Experiment gives MnSb (P63/mmc) a volume of 21.57 Å³/atom (diffraction). At the DFT (r2SCAN) level, manganese antimonide in F-43m shows a volume of 29.8 Å³/atom.

At the DFT (r2SCAN) level, InGeSi in P-3m1 shows a volume of 23.6 Å³/atom.

According to DFT (r2SCAN), ordered CuZr$_{0.5}$Ti$_{0.5}$O$_3$ in C2/c has a volume of 11.2 Å³/atom.

According to DFT (r2SCAN), Gd$_2$TaO$_5$ in C2/m has a volume of 14.1 Å³/atom.

In the lab, LiAlH4 (P21/c) shows a volume of 11.47 Å³/atom (diffraction). At the DFT (r2SCAN) level, lithium aluminum hydride in P2$_1$2$_1$2 shows a volume of 8.3 Å³/atom.

According to r²SCAN+rVV10, Zr$_2$CO$_6$ in P-1 has a volume of 12.2 Å³/atom.

At the r²SCAN+rVV10 level, CrRuO5 in P-1 shows a volume of 13.1 Å³/atom.

According to r²SCAN+rVV10, Sc$_2$Si$_3$ in Pmmn (ISPIN = 1) has a volume of 17.1 Å³/atom.